DFT results

Crystal  Space group  Functional  Result  experiment
RbInS2  C2/c  AM05  volume 30.2 Å³/atom  volume = 29.33 Å³/atom (diffraction)
barite-type KClO4  -  B3LYP  energy of formation -0.56 eV/atom  formation enthalpy = -433.5 kJ/mol (orthorhombic, 298 K)